Computed values

Ag2 Ba1 S2 (P3̄m1, No. 164) / PBEsol / atomic volume 23.0 Å^3/atom [lab value: volume = 23.97 Å³/atom (diffraction)]
FeTi2S4 (C2/m) / PET-OMat-S (machine-learned potential) / atomic volume 15.4 Å^3/atom
Ga1 In1 Se2 (C2/m, No. 12) / PBE+D3(BJ) / atomic volume 24.5 Å^3/atom
Hf2 S6 Ti1 (C2/m, No. 12) / PBE+D3(BJ) / atomic volume 20.4 Å^3/atom
N2 Nb1 Ta1 (Pmc2₁, No. 26) / PBE / atomic volume 13.0 Å^3/atom
periclase (magnesium oxide) / PBEsol+U / atomic volume 9.4 Å^3/atom [lab value: volume = 9.35 Å³/atom (300 K, diffraction)]
Ir1 Si2 Ti1 (Pmc2₁, No. 26) / PBE / atomic volume 14.3 Å^3/atom
L10 FeNi (P4/mmm, No. 123) / PET-OMat-S (machine-learned potential) / atomic volume 11.2 Å^3/atom [lab value: volume = 11.49 Å³/atom (diffraction)]
Al1 In2 Sb3 (P3m1, No. 156) / PET-OMat-S (machine-learned potential) / atomic volume 34.3 Å^3/atom
cesium tellurium iodide (Fm3̄m, No. 225) / PBE / atomic volume 49.5 Å^3/atom
C1 O1 Zr2 (R3̄m, No. 166) / PBE / atomic volume 12.7 Å^3/atom
chalcopyrite CuGaSe2 (I-42d) / PET-OMat-S (machine-learned potential) / atomic volume 22.6 Å^3/atom [lab value: volume = 21.76 Å³/atom (293 K, diffraction)]